DFT results

With MEAM (force field), we obtain for aluminum nitride (AlN) in P6_3/mmc (under uniaxial strain of +1.5% in the [11-20] direction, other dimensions fixed) (remark: without LO-TO splitting) a highest optical phonon frequency at Γ of 705 cm⁻¹. Experimentally, AlN (F-43m) has a highest zone-centre phonon of 646 cm⁻¹ (film, infrared spectroscopic ellipsometry).
With PBE, we obtain for cubic SRO (P = 2.5 GPa) a net magnetic moment μ of 0.32 μB/atom. As measured, SrRuO3 (GdFeO3-type orthorhombic perovskite, Pnma) at ambient pressure has a saturation moment per atom of 0.32 μB (approximate).
Calculations on EuGeN2 in P3m1 (-1.2% uniaxial strain along [1-100]) with PBEsol yield a mean strain normal to the load axis of 0.431 %.
Calculations on copper gallium aluminum sulfide (Cu2GaAlS4) in I-4 with WC yield a theoretical lowest direct bandgap of 1.235 eV.
Calculations on beryllium zinc fluoride (Be2ZnF6) in C222 (+1.6% biaxial strain parallel to (001)) with r2SCAN yield a CBM effective mass of 0.77 m_0.
Calculations on ordered W0.5Mo0.5N in Pmma (+1.2% biaxial strain parallel to (010)) with PBE yield a cell volume per atom of 10.3 Å^3/atom.
Calculations on sodium barium vanadium oxide (NaBaV2O6) in P4/mmm with r2SCAN yield a net magnetic moment μ of 0.10 μB/atom.
With PBEsol, we obtain for titanium platinum silicide (TiPtSi) in Pnma a crystallographic density D_x of 10.32 g/cm³, a nearest-neighbor distance averaged over all atoms of 2.463 Å, a unit-cell parameter a of 6.302 Å, a length of lattice vector b of 3.780 Å, a lattice constant c of 7.327 Å and an average of the 12 shortest interatomic distances from the Pt site of 2.740 Å. Experiment gives it a = 6.335, b = 3.801, c = 7.336 Å (powder XRD, on the paper's own axes).
With PBE, we obtain for MoReS2Se2 in Pm (-2.4% biaxial strain in the (001) plane) a DOS within ~0.4 eV of E_F of 0.171 states/eV per atom.
Calculations on HgSnF6 in P4/mmm with SevenNet-l3i5 (machine-learned potential) (remark: doubtful: it includes the strain energy of another functional's geometry) yield a formation enthalpy of -1.98 eV per atom.
With PBE, we obtain for a sheet of GeScSbTe4 (remark: doubtful) an E_vac − E_VBM of 3.52 eV.
Calculations on HfZr4C2P3 in R-3m with PBEsol yield a formation enthalpy of -1.22 eV per atom.
With PBEsol, we obtain for MgNb2O6 in Cmmm (remark: doubtful: it includes the strain energy of another functional's geometry) a ΔE relative to the P-421m configuration of 33.39 meV per atom.
Calculations on intermetallic Na2AgSn in P6_3/mmc with PBE yield a unit-cell parameter a of 4.861 Å, a lattice constant c of 10.42 Å, a crystallographic density D_x of 4.244 g/cm³, a nearest-neighbor distance averaged over all atoms of 3.051 Å, a distance from tin to the closest atom in its first coordination shell of 2.807 Å and a maximum first-shell Sn–neighbour separation r_max of 2.807 Å.
With PBEsol, we obtain for rutile titania (remark: without LO-TO splitting) a highest optical phonon frequency at Γ of 793 cm⁻¹. Experiment gives TiO2 (P42/mnm) a highest zone-centre phonon of 826 cm⁻¹ (rutile, single crystal, B2g mode).
Calculations on ordered FeGe0.5Si0.5 in P2_1 (P = 3 GPa) with PBE yield a net magnetic moment μ of 0.49 μB/atom. Experiment gives FeGe0.5Si0.5 (alloy, P213) at ambient pressure a saturation moment per atom of 0.1 μB (polycrystal, spontaneous moment).
Calculations on intermetallic Ir2ZnGa2 in I4/mmm with SevenNet-l3i5 (machine-learned potential) (remark: without LO-TO splitting) yield a highest optical phonon frequency at Γ of 266 cm⁻¹.
Calculations on tin hafnium ruthenium oxide (Sn2HfRuO6) in P4/mmm with PBEsol yield a crystallographic density D_x of 7.937 g/cm³, a nearest-neighbor distance averaged over all atoms of 2.144 Å, a unit-cell parameter a of 3.997 Å, a lattice constant c of 8.026 Å and an average of the 6 shortest interatomic distances from the Ru site of 1.985 Å.
Calculations on beryllium zinc sulfide (BeZnS2) in I-42d with SevenNet-0 (machine-learned potential) yield a lowest zone-center optical phonon frequency (negative if imaginary) of 104.9 cm⁻¹.
With TPSS, we obtain for indium(III) phosphide (InP) a cell volume per atom of 26.3 Å^3/atom. As measured, it has a volume of 25.27 Å³/atom (diffraction).
Calculations on 3C-silicon carbide in F-43m with PBEsol yield an energy relative to the R3m phase of 0.32 meV per atom.
With PBE0@PBE, we obtain for magnesium cadmium zinc oxide (Mg2CdZnO4) in P4mm (uniaxial strain ε = -0.8% along [110]) a theoretical lowest direct bandgap of 4.337 eV.
Calculations on high quartz (silicon dioxide) (+1.5% biaxial (10-10) strain at constant perpendicular cell length) with Tersoff (force field) yield an E_strained − E_unstrained of 5.107 meV per atom and an average in-plane stress (σ_xx + σ_yy)/2 (tensile > 0) of 3.730 GPa.
Calculations on LaScTa2O8 in P2 with PBE yield a cell volume per atom of 13.1 Å^3/atom.
With PBE, we obtain for Zn6S5Se in P3m1 a CBM effective mass of 0.16 m_0.
Calculations on a sheet of MoSSe (+1.5% uniaxial strain in its plane, at right angles to a shortest lattice vector) with HSE06@PBE (remark: doubtful) yield an E_vac − E_VBM of 6.20 eV.
Calculations on Au2SiP2 in Cmcm (P = 1.5 GPa) with PBE yield a DOS within ~0.2 eV of E_F of 0.331 states/eV per atom.
Calculations on tungsten molybdenum silicide (WMo2Si6) in C222 (uniaxial strain ε = +2% along [100]) with PBE yield an E_strained − E_unstrained of 5.906 meV per atom and a tension-positive uniaxial stress of 6.729 GPa.
Calculations on fcc chromium dihydride with PBEsol (remark: not the ground state) yield a DOS within ~0.2 eV of E_F of 0.627 states/eV per atom, a mean Fermi speed of 3.262 10⁵ m/s, a spin polarization ratio near the Fermi energy of 0.27 % and a maximum atom-resolved spin moment of 0.561 μB.
With PBEsol, we obtain for intermetallic Nb3Mo3PtAl in Pmm2 (uniaxial strain ε = -1% along [100]) a unit-cell parameter a of 4.980 Å, a length of lattice vector b of 5.059 Å, a lattice constant c of 5.027 Å, a crystallographic density D_x of 10.34 g/cm³, a nearest-neighbor distance averaged over all atoms of 2.572 Å and a distance from molybdenum to the closest atom in its first coordination shell of 2.475 Å.
Calculations on LiY3Pd2Cd2 in R-3m with PBE yield a DOS within ~0.2 eV of E_F of 0.862 states/eV per atom.
Calculations on Cu6InSn in P4/mmm (+1% biaxial strain in the (001) plane, other dimensions held) with PBE yield a DOS within ~0.2 eV of E_F of 0.309 states/eV per atom and an average in-plane stress (σ_xx + σ_yy)/2 (tensile > 0) of 2.285 GPa.